* Li₄NpO₅ [I4/m, tetragonal]: HSE06 atomic volume 9.7 Å³ per atom
* Li2Tb2Ni15 [R-3m]: r²SCAN atomic volume 12.4 Å³ per atom
* GaSiSr₂ [Amm2, orthorhombic]: r2SCAN+rVV10 atomic volume 29.1 Å³ per atom
* ThGe2 [Cmmm]: r²SCAN atomic volume 23.5 Å³ per atom
* Hg₃S₂Te [C2, monoclinic]: r2SCANh atomic volume 28.5 Å³ per atom
* Sb₃Zr₄ [I-43d, cubic]: r2SCAN+rVV10 atomic volume 22.8 Å³ per atom
* Au₂BaGeSe₄ [C222₁, orthorhombic]: r2SCAN+rVV10 atomic volume 27.0 Å³ per atom
* Ca2NBr [R-3m]: r²SCAN atomic volume 20.4 Å³ per atom
* PdSnTb [Pnma, orthorhombic]: r²SCAN atomic volume 22.1 Å³ per atom
* Ba16HgMn7I48 [P-1]: r2SCAN+U+rVV10 atomic volume 40.0 Å³ per atom
* As₂MnO₆ [P-31m, trigonal]: r²SCAN atomic volume 10.4 Å³ per atom
* BiNbO₆Ti [Pna2₁, orthorhombic]: r²SCAN atomic volume 12.3 Å³ per atom
* Be₂MgS₃ [Cc, monoclinic]: HSE06 atomic volume 16.8 Å³ per atom
* PdSe [R-3m, rhombohedral]: r2SCAN+rVV10 atomic volume 19.3 Å³ per atom [experiment: PdSe (P42/mbc): volume = 19.50 Å³/atom (153 K, diffraction)]
* La₃MnN₅ [I4/mcm, tetragonal]: r2SCAN+rVV10 atomic volume 14.5 Å³ per atom
* Zr6Co2N [P21/c]: r²SCAN atomic volume 18.1 Å³ per atom